First-principles data

formula, symmetry, measured, theory, remark, result
K2PdSe2, Cmc21, -, HISS, -, calculated energy band gap 2.43 eV
LaCoIn6, P4/mmm, -, PBEsol, without LO-TO splitting, ω_max(Γ) 200 cm^-1
alpha-triphosphorus pentanitride, C2/c, -, PBEsol+D3, -, calculated lowest direct bandgap 3.866 eV
rock-salt scandium nitride, -, "ScN (Fm-3m): highest zone-centre phonon = 340.7 cm⁻¹ (film, spectroscopic ellipsometry)", r2SCAN, without LO-TO splitting, ω_max(Γ) 306 cm^-1